Calculated properties

Formula  Space group  Case  Theory  Result  observed
Zr3IrCu2Zn3  P-62m  -  r2SCAN  density 8.980 g/cm³; mean distance to the nearest neighbour 2.651 Å; lattice constant a 7.255 Å; lattice constant c 3.201 Å; mean distance from the Cu site to its 9 nearest neighbours 2.713 Å  -
monoclinic La6PSbSe4  No. 12  -  r2SCAN  density 6.106 g/cm³; mean distance to the nearest neighbour 3.048 Å; lattice constant a 22.60 Å; lattice constant b 4.364 Å; lattice constant c 7.616 Å; β of the conventional cell 109.5 °  -
trigonal Al3N2P  No. 157  -  r2SCAN  density 2.922 g/cm³; mean distance to the nearest neighbour 1.969 Å; lattice constant a 5.822 Å; lattice constant c 5.418 Å; mean distance from the Al site to its first shell of neighbours 2.001 Å  -
VMo3S2Se6  P3m1  -  r2SCAN+D3(BJ)  density 6.150 g/cm³; mean distance to the nearest neighbour 2.474 Å; lattice constant a 3.271 Å; lattice constant c 25.55 Å; mean distance from the V site to its 6 nearest neighbours 2.472 Å  -
orthorhombic antimony selenide (Sb2Se3)  No. 43  -  HSE06  density 5.088 g/cm³; mean distance to the nearest neighbour 2.657 Å; lattice constant a 12.46 Å; lattice constant b 13.29 Å; mean distance from the Se site to its first shell of neighbours 3.097 Å  Sb2Se3 (Pnma): density 5.848 g/cm³
orthorhombic MgScZn4  No. 47  -  PBEsol  density 5.561 g/cm³; mean distance to the nearest neighbour 2.639 Å; lattice constant a 3.045 Å; lattice constant b 4.330 Å; lattice constant c 7.492 Å; mean distance from the Mg site to its 14 nearest neighbours 2.944 Å  -
hexagonal Ni6Si4Ta  No. 187  -  r2SCAN  density 8.325 g/cm³; mean distance to the nearest neighbour 2.279 Å; lattice constant a 6.516 Å; lattice constant c 3.502 Å; mean distance from the Ta site to its 12 nearest neighbours 2.813 Å  -
monoclinic CuGaSSe  No. 9  -  HSE06  density 4.949 g/cm³; mean distance to the nearest neighbour 2.333 Å; lattice constant a 7.789 Å; lattice constant b 7.791 Å; lattice constant c 6.634 Å; β of the conventional cell 125.5 °  -
trigonal potassium indium tungstate (KInW2O8)  No. 164  -  r2SCAN  density 5.050 g/cm³; mean distance to the nearest neighbour 1.887 Å; lattice constant a 5.853 Å; lattice constant c 7.199 Å; mean distance from W to its 4 nearest neighbours 1.775 Å  -
m-zirconia  -  -  r2SCAN  density 5.778 g/cm³; mean distance to the nearest neighbour 2.088 Å; lattice constant a 5.154 Å; lattice constant b 5.226 Å; lattice constant c 5.331 Å; β of the conventional cell 99.41 °  density 5.7 g/cm³ (monoclinic), a = 5.151, b = 5.212, c = 5.317 Å (high-resolution neutron powder diffraction, on the paper's own axes)
tetragonal LaLu2Zn  No. 99  -  PBEsol  density 8.824 g/cm³; mean distance to the nearest neighbour 3.117 Å; lattice constant a 3.493 Å; lattice constant c 8.547 Å; mean distance from the Lu site to its first shell of neighbours 3.383 Å  -
orthorhombic AlGaP2  No. 26  -  r2SCAN  density 3.224 g/cm³; mean distance to the nearest neighbour 2.363 Å; lattice constant a 3.858 Å; lattice constant b 6.672 Å; lattice constant c 6.348 Å; mean distance from the P site to its 4 nearest neighbours 2.367 Å  -
monoclinic Ga4S2Se3  No. 12  -  r2SCAN  density 5.266 g/cm³; mean distance to the nearest neighbour 2.509 Å; lattice constant a 12.53 Å; lattice constant b 3.691 Å; lattice constant c 9.174 Å; β of the conventional cell 120.4 °  -
zinc aluminate spinel  No. 227  -2% biaxial strain in the (110) plane  r2SCAN  density 4.742 g/cm³; mean distance to the nearest neighbour 1.893 Å; shortest distance from Al to its first shell of neighbours 1.884 Å; longest distance from Al to its first shell of neighbours 1.911 Å; strain normal to the (110) plane 1.411 %  unstrained ZnAl2O4 (gahnite, Fd-3m): density 4.62 g/cm³
rhombohedral BCd2Cl2O3Rb  No. 155  -  r2SCAN  density 3.184 g/cm³; mean distance to the nearest neighbour 2.011 Å; lattice constant a 5.247 Å; lattice constant c 28.88 Å; mean distance from Cl to its nearest neighbour 2.456 Å  -
rhombohedral IrRbSe2  No. 166  -  r2SCAN  density 7.488 g/cm³; mean distance to the nearest neighbour 2.745 Å; lattice constant a 3.902 Å; lattice constant c 21.98 Å; mean distance from the Rb site to its 6 nearest neighbours 3.354 Å  -
trigonal BiHMgRa  No. 156  -  HSE06  density 6.759 g/cm³; mean distance to the nearest neighbour 2.384 Å; lattice constant a 4.878 Å; lattice constant c 5.488 Å; mean distance from the Bi site to its 3 nearest neighbours 2.878 Å  -
tetragonal Ag2PbSe2  No. 139  -  HSE06  density 8.286 g/cm³; mean distance to the nearest neighbour 2.887 Å; lattice constant a 4.025 Å; lattice constant c 14.37 Å; mean distance from the Pb site to its 8 nearest neighbours 3.299 Å  -
zircon-type ScVO4  I41/amd  -  r2SCAN  density 3.747 g/cm³; mean distance to the nearest neighbour 1.778 Å; lattice constant a 6.798 Å; lattice constant c 6.132 Å; mean distance from Sc to its 8 nearest neighbours 2.251 Å  density 3600 kg/m³, a = 6.777, c = 6.134 Å (X-ray powder diffraction)
CsLiTeO4  F-43m  -  r2SCAN  density 3.571 g/cm³; mean distance to the nearest neighbour 2.065 Å; lattice constant a 8.511 Å; mean distance from the Te site to its 4 nearest neighbours 1.808 Å  -
Y2IrAgC  P4/mmm  -  r2SCAN  density 8.401 g/cm³; mean distance to the nearest neighbour 2.405 Å; lattice constant a 5.018 Å; lattice constant c 3.845 Å; mean distance from the Ag site to its 22 nearest neighbours 3.612 Å  -
SrYB2O6  R-3  -  r2SCAN  density 3.672 g/cm³; mean distance to the nearest neighbour 1.575 Å; lattice constant a 5.121 Å; lattice constant c 17.57 Å; mean distance from the Sr site to its 6 nearest neighbours 2.541 Å  -
rhombohedral Ba2Br6InK  No. 146  -  r2SCAN  density 3.533 g/cm³; mean distance to the nearest neighbour 3.224 Å; lattice constant a 8.354 Å; lattice constant c 21.18 Å; mean distance from the Ba site to its 6 nearest neighbours 3.226 Å  -
tetragonal IrPt10Rh  No. 139  -  r2SCAN  density 20.63 g/cm³; mean distance to the nearest neighbour 2.745 Å; lattice constant a 3.917 Å; lattice constant c 23.57 Å; mean distance from Rh to its 12 nearest neighbours 2.737 Å; mean distance from Ir to its 12 nearest neighbours 2.737 Å  -